Calculated properties

## LaTe2 [P6_3/mmc]
r2SCAN+D3(BJ) results
remark: doubtful
density of electronic states g(E) within roughly 0.4 eV on either side of the Fermi level: 0.621 states/eV per atom

## MoW3S8 [Imm2], under biaxial strain of +0.8% in the (001) plane
optB88-vdW results
remark: doubtful
me*: 0.58 m0

## Eu2TeSe [R-3m]
SevenNet-0 (machine-learned potential) results
remark: without LO-TO splitting
ω_max(Γ): 122 cm^-1

## GaAl3As4 [Pm]
PBE+D3(BJ) results
volume per atom: 22.8 A^3/atom

## Ca2SnS4 [Ama2]
PET-MAD-S 1.6 (machine-learned potential) results
volume per atom: 24.6 A^3/atom

## ScY6Li [P-6m2]
PBE results
lowest zone-centre optic mode frequency (negative when imaginary): -26.00 cm^-1

## Ca2Au3Sb3O8 [R32], in the unit cell of Sr2Au3Sb3O8
PBE results
mean nearest-neighbour (NN) spacing: 2.248 Å
mean distance d_avg of the 8 nearest atoms from the Ca site: 2.748 Å

## Fe [I4/mmm], +1.2% uniaxial strain along [001]
PBE results
volume per atom: 10.9 A^3/atom
experiment: unstrained Fe (Im-3m): volume = 11.78 Å³/atom (298 K, diffraction)

## pyrite-type PdS2 [Pa-3]
PBE results
density of electronic states g(E) within roughly 0.4 eV on either side of the Fermi level: 0.562 states/eV per atom

## SiGe [P-3m1], -1.2% biaxial strain in the (0001) plane
PET-OMat-S (machine-learned potential) results
remark: without LO-TO splitting
ω_max(Γ): 479 cm^-1
experiment: Si0.5Ge0.5 (diamond-type random alloy, Fd-3m): highest zone-centre phonon = 490 cm⁻¹ (film, 300 K, Raman scattering)

## AuBe5-type ZrNi5
PW91 results
density of electronic states g(E) within roughly 0.2 eV on either side of the Fermi level: 1.157 states/eV per atom
near-EF spin polarization: -21.94 %
maximum site-projected spin moment: 0.266 μ_B

## Mn8TlO13 [R-3]
PBE+U results
maximum site-projected spin moment: 4.040 μ_B

## Cu2As2O7 [C2], under biaxial strain of +2% in the (100) plane
PBE results
remark: not the ground state
net magnetic moment μ: 0.16 Bohr magnetons per atom

## B5AlSb6 [P3m1]
optB88-vdW results
formation enthalpy: 0.35 eV per atom

## MnVO4 [Cmmm]
r2SCAN results
density of electronic states g(E) within roughly 0.2 eV on either side of the Fermi level: 0.275 states/eV per atom
near-EF spin polarization: 99.96 %
maximum site-projected spin moment: 3.090 μ_B

## Mo4Se4TeS3 [Cm], under uniaxial strain of +1% in the [100] direction
PBE+D3(BJ) results
maximum first-shell bond length around selenium: 2.525 Å
average transverse strain: -0.085 %

## GeSi2N4 [P2_1/m], +1% equibiaxial strain in (010), other strain components zero
PBEsol results
me*: 0.42 m0

## PtCo3Si4 [R3]
PET-OMat-S (machine-learned potential) results
lowest zone-centre optic mode frequency (negative when imaginary): 99.41 cm^-1

## calcite-type GaBO3
PBEsol results
remark: doubtful
directionally averaged hole effective mass (harmonic mean): 1.357 m0

## Nb3ReS8 [R3m]
LDA results
C44: 21.78 GPa

## Si3CGe2 [P3m1]
LDA results
density of electronic states g(E) within roughly 0.2 eV on either side of the Fermi level: 0.124 states/eV per atom
arithmetic mean of the Voigt and Reuss shear moduli: 61.50 GPa
isotropic Young's modulus in the Voigt–Reuss–Hill (VRH) scheme: 153.2 GPa
C11: 164.7 GPa
C12: 58.76 GPa
C13: 52.65 GPa

## MgZnO2 [Cm]
PBEsol results
remark: without LO-TO splitting
ω_max(Γ): 540 cm^-1

## In2FeF4 [I4/mmm]
r2SCAN results
volume per atom: 16.7 A^3/atom

## TaSiC2 [P3m1]
PET-MAD-S 1.6 (machine-learned potential) results
C44: 85.46 GPa
Poisson's ratio (Hill): 0.271
longitudinal wave velocity of the polycrystalline aggregate: 6.797 km/s
transverse wave speed cT in a polycrystalline solid: 3.812 km/s
θD^el: 548.5 K